Computed values

Task: estimate the r2SCAN result for double perovskite Sr2AlTaO6.
Answer: net moment 0.00 μB per atom

Task: estimate the r2SCAN result for CaSiO3 (space group R-3).
Answer: volume 13.3 Å³ per atom
As measured, CaSiO3 (P-1) has a volume of 12.56 Å³/atom (diffraction).

Q: What does r2SCAN give for the cadmium aluminum bismuth telluride CdAlBiTe (space group R3m)?
A: The density is 5.89 g/cm³, the energy above competing phases is 2 meV/atom and the cohesive energy is 2.59 eV/atom.

Q: What does r2SCAN+rVV10 give for the potassium lithium bromide KLi2Br3 (space group P-4m2)?
A: The volume is 26.4 Å³ per atom.

Task: estimate the PBEsol result for the sodium vanadium tungsten oxide NaVW2O8 (space group P2).
Answer: energy of formation -2.20 eV per atom

Task: estimate the diffusion Monte Carlo on cohesion (with LDA's fixed nodes) result for cubic SrCl2.
Answer: cohesive energy by diffusion Monte Carlo 4.35 eV per atom
Experiment gives it a cohesive energy of 295.9 kcal/mol.

Q: What does r2SCAN give for intermetallic PaPtGa (space group P-62m) (remark: the magnetic order is undecided)?
A: The net moment is 0.28 μB per atom.

Task: estimate the PBE result for the chromium rhenium boride Cr3ReB4 (space group Imm2).
Answer: density 9.08 g/cm³, energy above competing phases 45 meV/atom, cohesive energy 6.09 eV/atom and states at Fermi level 0.60 per eV per atom